{"compound": "TiS", "space_group": "P-6m2", "method": "DFT (LDA)", "DOS within ~0.4 eV of EF [states/eV per atom]": 0.373}
{"compound": "MoWFe₆", "space_group": "Amm2", "system": "1/1 SL", "method": "TM", "magnetic moment [μB/atom]": 1.44}
{"compound": "AlGaN₂", "space_group": "P4̄m2", "system": "3/3 SL", "method": "DFT-PBEsol", "average electronic part of the relative permittivity": 5.206, "mean long-wavelength refractive index": 2.282, "birefringence (ne − no)": -0.006, "experimental value": "Al0.5Ga0.5N (alloy, P63mc): electronic permittivity = 4.4 (film, in the basal plane, infrared ellipsometry)"}
{"compound": "YPtNiIn", "space_group": "P6₃mc", "method": "DFT-HSE06", "calculated Eg [eV]": 0.00}
{"compound": "Cs₂AuCuTeSe", "space_group": "C2/m", "system": "2/2 SL", "method": "DD-r2SCANH", "calculated Eg [eV]": 3.29}
{"compound": "BaCaMg4Sb4", "space_group": "Cmmm", "system": "1 + 1 superlattice", "method": "PBE0", "strong optical absorption onset E_onset at 10 μm⁻¹ [eV]": 2.518, "reflectance R at λ = 589 nm [%]": 34.22, "refractive index n (λ = 589 nm)": 3.817, "k (589 nm)": 0.092, "refractive index n (λ = 193 nm)": 1.030, "k (193 nm)": 2.374}
{"compound": "TaCoNiSi3", "space_group": "R3m", "method": "mBEEF", "remark": "doubtful: it includes the strain energy of another functional's geometry", "ΔEf [eV atom⁻¹]": -0.38}
{"compound": "AgPN₂", "space_group": "I4̄2d", "method": "DFT-HSE06", "density [g/cm^3]": 6.328, "average nearest-neighbor distance [Å]": 1.826, "cell length a [Å]": 4.853, "lattice parameter c [Å]": 7.436, "average distance d_avg from Ag to the 4 nearest atoms [Å]": 2.395}
{"compound": "HgSbAs", "space_group": "R3m", "method": "DFT-PBEsol", "cell volume per atom [Å3/atom]": 26.1}
{"compound": "GePoS", "space_group": "P2₁/m", "method": "r2SCAN+rVV10", "DOS within ~0.4 eV of EF [states/eV per atom]": 0.462}
{"compound": "Sr₂H₂O₂ClBr", "space_group": "P3m1", "method": "DFT-r2SCAN", "ΔEf [eV atom⁻¹]": -2.31}
{"compound": "MnNi₂Pd₂Cu₃", "space_group": "P4mm", "system": "1/1 SL", "method": "DFT (LDA)", "ΔEf [eV atom⁻¹]": -0.02}
{"compound": "CsKCAs₂", "space_group": "C2/m", "system": "4/4 SL", "method": "PET-OMAD-S (machine-learned potential)", "ΔEf [eV atom⁻¹]": 0.07}
{"compound": "BaCaAg₄Ge₄", "space_group": "P4/mmm", "system": "1/1 SL", "method": "DFT-PBEsol", "DOS within ~0.4 eV of EF [states/eV per atom]": 0.342}
{"compound": "CsRb₂Au₃As₂", "space_group": "R3̄m", "method": "DFT (LDA)", "calculated Eg [eV]": 1.23}
{"compound": "GeSb₂Se₄", "system": "freestanding sheet, bilayer, 0° twist, Se atop Se", "method": "r2SCAN+rVV10", "remark": "doubtful: the k-mesh, or the interpolation on it, may be too coarse", "WF [eV]": 5.65}